DFT results

Na₂PdC₂ (#164), -3.6% uniaxial strain parallel to [0001]
functional: HSE
calculated E_gap: 1.41 eV
experimental value: unstrained Na2PdC2 (P-3m1): smallest direct gap = 2.09 eV (powder, diffuse reflectance)

ZrAg5 (Cmmm)
functional: HSE
calculated E_gap: 0.00 eV

cubic silicon nitride, +1.6% uniaxial strain parallel to [001]
functional: LAK
calculated E_gap: 4.28 eV
experimental value: unstrained Si3N4 (γ, spinel, Fd-3m): band gap = 5.05 eV (direct)

TiRuPdPt (#47)
functional: BEEF-vdW
calculated E_gap: 0.00 eV

ordered MgS₀.₂₅Se₀.₇₅ (#221), +0.8% uniaxial strain parallel to [110]
functional: DFT-LDA
calculated E_gap: 1.71 eV

Ta₂SiB (#194), in the unit cell of Ta₂GaB
functional: r²SCAN
calculated E_gap: 0.00 eV

Y2GaN3 (Immm)
functional: B3PW91
calculated E_gap: 2.46 eV

LiPd₂Cu₉ (#164)
functional: HISS
calculated E_gap: 0.00 eV

stannite Cu2HgSiTe4 (I-42m)
functional: B1WC
calculated E_gap: 0.84 eV

ordered MgS₀.₈Te₀.₂ (#160)
functional: GGA-PBEsol
calculated E_gap: 1.17 eV

AlNbO4 (Pnc2), +2.4% uniaxial strain along [100]
functional: r²SCAN
calculated E_gap: 3.46 eV

CaLa₂ZrO₆ (#146)
functional: HISS
calculated E_gap: 6.75 eV

Rh₂Ga₂Ge (#164), in the unit cell of Co₂Ga₂Ge
functional: AM05
calculated E_gap: 0.00 eV

HfTa₃CN₃ (#156)
functional: HISS+SOC
calculated E_gap: 0.00 eV

AgMnAlTe₃ (#8)
functional: PBEsol+U
remark: not the ground state
calculated E_gap: 0.59 eV

Cs₃F₂Cl (#164)
functional: B3LYP
calculated E_gap: 6.55 eV

A15 V₃Co
functional: GGA-PBEsol
calculated E_gap: 0.00 eV

Sc₂SSe₂ (#71), biaxially strained by -1.5% in the (001) plane
functional: DFT-LDA
remark: doubtful: the gap is so narrow that the bands may be crossed or inverted
calculated E_gap: 0.14 eV

Mg₂GaPN₄ (#31), biaxially strained by -1.6% in the (001) plane
functional: M05
calculated E_gap: 5.48 eV

Sr₂MgTeO₆ (#12), in the unit cell of Sr₂PdTeO₆
functional: LC-ωPBE+SOC
calculated E_gap: 9.19 eV

germanium disulfide (GeS₂) (#122)
functional: r²SCAN
calculated E_gap: 2.98 eV
experimental value: GeS2 (phase not stated): band gap = 3.4 eV

Hf3TiC2N2 (P4/mmm)
functional: DFT-LDA
calculated E_gap: 0.00 eV

RuAg (P3m1), on the lattice of RuIr
functional: r²SCAN
calculated E_gap: 0.00 eV

SrAl2Te4 (I422)
functional: evGW0@r²SCAN
calculated E_gap: 2.74 eV